DFT results

With optB88-vdW, we obtain for cesium potassium selenide (CsKSe) (space group P4/nmm) an average electron effective mass of 0.27 m_e.

Calculations on lead bismuth hafnium oxide (PbBi2HfO6) (space group R3) with mBJ yield an average electron effective mass of 0.89 m_e.

Calculations on the Mn-Sn compound MnSn2 (space group I4/mcm) with DFT-LDA yield a V/N of 18.0 A^3/atom. Experimentally, MnSn2 (I4/mcm) has a volume of 19.94 Å³/atom (157 K, diffraction).

Calculations on AgGdOTe (space group P4/nmm) with DFT (r2SCAN) (remark: doubtful) yield a hole conductivity effective mass (directional harmonic mean) of 0.404 m_e.